First-principles data

Crystal; Space group; System; Functional; Result; measured
dimanganese nitride; No. 60; ferromagnetic; HSE12s; largest spin moment on one atom 3.504 μB; Mn2N (orthorhombic, Pbcn): ordered moment 1.6 μB (for Mn, 120 K)
Zn8S6TeSe; Pm; -; r²SCAN; mean electron mass 0.18 m_e; -
Zr2S; No. 194; at 5 gigapascals; rev-vdW-DF2; density of states within about 0.2 eV of the Fermi level 0.422 states/eV per atom; -
PdAu8; No. 139; -; SG4; density of states within about 0.2 eV of the Fermi level 0.290 states/eV per atom; -
Cd6HgS7; No. 160; -; PBEsol; hole mass (harmonic mean over directions) 0.264 m_e; -
MnTiVO4; No. 8; -; r²SCAN; net moment 0.37 μB/atom; -
CoPdSi2; Pmc21; on the lattice of PtPdSi2; LAK; density of states within about 0.2 eV of the Fermi level 0.321 states/eV per atom; -
Al3S4; No. 215; -; MACE-MPA-0 (machine-learned potential); volume 20.8 Å³/atom; -
YGa3; No. 221; -; PBEsol; volume 18.6 Å³/atom; -
Pt2ZnGe2; No. 164; -; r²SCAN; volume 16.8 Å³/atom; -
LaNiO3; No. 74; -; LDA; theoretical band gap 0.00 eV; LaNiO3 (R-3c): band gap 0 eV (a metal, no gap)
Mn6PtAl; Pm-3; -; BLYP; "density of states within about 0.2 eV of the Fermi level 1.322 states/eV per atom; spin polarisation near the Fermi level -1.65 %; largest spin moment on one atom 3.067 μB"; -
RuCuP; No. 216; -; RPA@r2SCAN; energy of formation -0.17 eV/atom; -
LiAl2NbO6; No. 146; -; MACE-MPA-0 (machine-learned potential); "shear modulus (Hill average) 71.82 GPa; Young's modulus (Hill average) 183.8 GPa; elastic constant C11 279.6 GPa; elastic constant C12 124.5 GPa; elastic constant C13 57.35 GPa; elastic constant C33 232.2 GPa"; -
La2MnCuSi4; No. 38; -; MACE-MPA-0 (machine-learned potential); "shear modulus (Hill average) 44.24 GPa; Young's modulus (Hill average) 112.4 GPa; Poisson's ratio (Hill average) 0.270; longitudinal speed of sound in a polycrystal 5.042 km/s; transverse speed of sound in a polycrystal 2.829 km/s; elastic Debye temperature 350.7 K"; -
Ru6CoNi3; P4mm; on the lattice of Fe6CoNi3; SOGGA; net moment 0.00 μB/atom; -